Task: estimate the optB86b-vdW result for CdP2 (No. 33) (+2.4% biaxial strain in the (001) plane, other dimensions held).
Answer: theoretical smallest direct gap 1.646 eV
In the lab, unstrained CdP2 (P43212) shows a band gap of 2.02 eV (single crystal, 293 K).

Task: estimate the DFT-HSE06 result for SiC (No. 44) (-1.6% biaxial strain in the (100) plane).
Answer: theoretical smallest direct gap 2.601 eV
When unstrained SiC (cubic, F-43m) is measured, the smallest direct gap is 6.0 eV (300 K).

Q: What does HSE12 give for SrTe2 (No. 15)?
A: The theoretical smallest direct gap is 1.070 eV.

Q: What does DD-RSH-CAM give for BeAg2GeTe3Se (No. 1) (+3% biaxial strain in the (001) plane, other dimensions held)?
A: The theoretical smallest direct gap is 1.283 eV.

Q: What does DFT-HSE06 give for Sr2AsI (No. 166)?
A: The theoretical smallest direct gap is 2.362 eV.

Q: What does evGW0@r2SCAN give for BeMg4S4Te (No. 160)?
A: The theoretical smallest direct gap is 2.830 eV.

Q: What does PBEsol0 give for Ag2AlBS4 (No. 82)?
A: The theoretical smallest direct gap is 3.990 eV.

Task: estimate the DFT-PBEsol result for AgCuZnSiSe4 (No. 82).
Answer: theoretical smallest direct gap 0.262 eV

Task: estimate the DFT-HSE06 result for Ag2Au2SnPbO4 (No. 5) (+0.5% biaxial strain in the (001) plane).
Answer: theoretical smallest direct gap 1.844 eV

Task: estimate the DFT-HSE06 result for ZrO2 (No. 12) (on the lattice of SnO2).
Answer: theoretical smallest direct gap 6.107 eV
Experimentally, unstrained ZrO2 (monoclinic, P21/c) has a smallest direct gap of 5.3 eV (electron energy loss spectroscopy).

Task: estimate the DFT-HSE06 result for In2AlN3 (No. 164) (at 9 GPa).
Answer: theoretical smallest direct gap 2.654 eV

Task: estimate the B3LYP result for SeOF2 (No. 1) (at 3 GPa).
Answer: theoretical smallest direct gap 5.712 eV

Q: What does LAK give for GaBNP (No. 156)?
A: The theoretical smallest direct gap is 1.026 eV.

Task: estimate the r2SCAN+D4 result for BSi2As (No. 122) (at 4.5 GPa).
Answer: theoretical smallest direct gap 0.183 eV

Task: estimate the HSE06+D3(BJ) result for 3R-WS2 (No. 160) (+4.5% biaxial strain in the (0001) plane, other dimensions held).
Answer: theoretical smallest direct gap 1.748 eV
Measurements on unstrained WS2 (3R, R3m) find a smallest direct gap of 2.06 eV (77 K, A exciton transition energy, exciton binding not added).

Task: estimate the WC result for ScNbO4 (No. 36) (+2.4% biaxial strain in the (001) plane, other dimensions held).
Answer: theoretical smallest direct gap 2.971 eV
In experiments on unstrained ScNbO4 (monoclinic wolframite-type, P2/c), the band gap is 4.8 eV (powder, UV-vis diffuse reflectance).